Simulation summary

AlB7N8 (space group Cm, monoclinic), +2% biaxial strain in the (001) plane | GGA-PBE | strain-induced change in total energy 12.77 meV per atom | average in-plane normal stress (+ tensile, − compressive) 15.58 GPa
W4SiGe5 (space group Imm2) | DFT-LDA (remark: doubtful: it includes the strain energy of another functional's geometry) | ΔH_f 0.89 eV per atom
ScCa2SbO6 (space group I4/m, tetragonal) | CHGNet 0.3.0+D3(BJ) (machine-learned potential) | average volume per atom 12.4 Å³/atom
HgCd2BeTe4 (space group Pm, monoclinic), +1.5% biaxial strain in the (010) plane | AM05 | orientationally averaged effective hole mass (harmonic average) 0.142 mₑ
CsRbMnHgF6 (space group P4/nmm) | HSEsol | largest on-site spin moment 3.012 Bohr magnetons
HfSi5C6 (space group R3, rhombohedral) | rev-vdW-DF2 | orientationally averaged effective hole mass (harmonic average) 1.111 mₑ
In6NI3 (space group Fm-3m, cubic) | GGA-PBE | calculated band-gap energy 0.00 eV
Zn2AgCd (space group Fm-3m, cubic) | MACE-MPA-0 (machine-learned potential) | lowest ω_opt(Γ) (< 0 if imaginary) 80.89 cm⁻¹
SrCaZrTiO6 (space group I-4) | DFT-LDA | lattice constant a 5.477 Å | c 7.987 Å | ρ_calc 5.029 g/cc | average nearest-neighbor distance 2.056 Å
ordered Cd0.5Hg0.5S (space group Cm, monoclinic), -1% uniaxial strain along [100] | GLLB-SC | conduction-band effective mass 0.10 mₑ
Al5P4Bi (space group I-4, tetragonal) | PET-OMat-S (machine-learned potential) | ΔH_f -0.44 eV per atom
hexagonal delafossite copper scandium oxide | HSE | calculated band-gap energy 3.75 eV; vs experiment: CuScO2 (3-layer polytype, R-3m): optical gap 3.88 eV (powder, UV-vis absorption spectra)
Sn2CuAgNi4 (space group P4/mmm, tetragonal) | SevenNet-l3i5 (machine-learned potential) (remark: doubtful: it relaxed to a cell whose proportions differ from the given one's by over 8%) | ΔH_f -0.12 eV per atom
Hf4Si3Ge (space group P2/m), on the lattice of Ti4Si3Ge | r²SCAN | DOS near E_F (about ±0.2 eV) 0.298 states/eV per atom
HFeSe2 (space group Pnnm, orthorhombic), +2.4% biaxial strain in the (001) plane, other dimensions held | PW91 | magnetic moment per atom 0.29 Bohr magnetons per atom
MnBi2P2I2 (space group R-3m), -1.5% biaxial strain in the (0001) plane | GGA-PBE (remark: doubtful) | DOS near E_F (about ±0.2 eV) 0.144 states/eV per atom | spin polarization near the Fermi level 1.79 %
IrRu (space group R-3m, rhombohedral) | r²SCAN | DOS near E_F (about ±0.2 eV) 0.855 states/eV per atom | average band velocity magnitude at E_F 7.288 10⁵ m/s
GaIn2Cu3O6 (space group C2/m, monoclinic) | GGA-PBEsol (remark: doubtful) | orientationally averaged effective hole mass (harmonic average) 2.793 mₑ
AuAlSe2 (space group R3m) | GGA-PBEsol | average volume per atom 24.9 Å³/atom
Sc2InAlN4 (space group C2/m) | GGA-PBEsol | average volume per atom 10.9 Å³/atom
Pt6GeSi2 (space group P-6, hexagonal), +1% uniaxial strain along [0001] | r²SCAN | DOS near E_F (about ±0.2 eV) 0.199 states/eV per atom | strain-induced change in total energy 0.427 meV per atom | stress along the uniaxial loading direction (positive for tension) 0.907 GPa
Sc2O3 (space group R-3c) | GGA-PBEsol | lowest ω_opt(Γ) (< 0 if imaginary) 205.5 cm⁻¹ | orientationally averaged electronic relative permittivity ε_r,∞ 4.827 | long-wavelength refractive index n_∞ averaged over polarisation directions 2.197 | birefringence Δn (n_e − n_o) -0.083; vs experiment: Sc2O3 (Ia-3): electronic permittivity 4 (from n squared), refractive index 1.91
Ba2FeTaO6 (space group P4/mmm) | revPBE (remark: doubtful: it includes the strain energy of another functional's geometry) | ΔH_f -2.42 eV per atom
VSr3O4 (space group Pm-3m, cubic) | GGA-PBEsol | magnetic moment per atom 0.00 Bohr magnetons per atom
ordered In0.75Ga0.25Se0.75S0.25 (space group P3m1, trigonal), +2.4% uniaxial strain along [11-20] | PBE0@PBE | calculated minimum direct band gap 1.530 eV
BiGa2I (space group P-6m2, hexagonal) | optB88-vdW | average volume per atom 35.0 Å³/atom
BaMnO3 (barium manganite) (space group R3m, rhombohedral) | HSE | calculated band-gap energy 3.33 eV
KLaTi2O6 (space group Amm2) | GGA-PBE | calculated band-gap energy 1.95 eV
CuK2As (space group Cmcm, orthorhombic), -0.75% biaxial strain in the (001) plane | PET-OMAD-S (machine-learned potential) | lowest ω_opt(Γ) (< 0 if imaginary) 52.33 cm⁻¹
ordered In0.25Al0.75N (space group Cm, monoclinic) | r²SCAN (remark: doubtful: it includes the strain energy of another functional's geometry) | ΔH_f -1.21 eV per atom
SiCO4 (space group Cmmm), at 1 GPa | PBE+D3(BJ) | lattice constant a 6.022 Å | lattice parameter b 6.297 Å | c 2.410 Å | ρ_calc 3.782 g/cc | average nearest-neighbor distance 1.623 Å | shortest Si–neighbor distance in the first coordination shell 1.669 Å
V2MoNbO8 (space group Pmmm, orthorhombic), +1.6% biaxial strain in the (001) plane, other dimensions held | SevenNet-l3i5 (machine-learned potential) | strain-induced change in total energy 7.420 meV per atom | average in-plane normal stress (+ tensile, − compressive) 3.521 GPa